HSE06@PBE run on Sn2SeTe (C2/m), sheet, 2 layers finished: calculated band gap = 1.04 eV
HSEsol run on tetradymite-type Sb₂SeTe₂, two-dimensional crystal, 2-layer-thick film finished: calculated smallest direct gap = 0.633 eV [expt.: bulk Sb2SeTe2 (R-3m): band gap = 0.34 eV (296 K, optical transmission)]
rSCAN run on cubic ordered LiI₀.₂₅Cl₀.₇₅ (Pm-3m, cubic) (remark: doubtful: it includes the strain energy of another functional's geometry) finished: enthalpy of formation = -1.85 eV/atom
PBE+D3(BJ) run on rock salt zinc(II) oxide (Fm-3m, cubic), neutral hydrogen interstitial, 32-site supercell finished: largest displacement magnitude among host-lattice atoms = 0.266 angstrom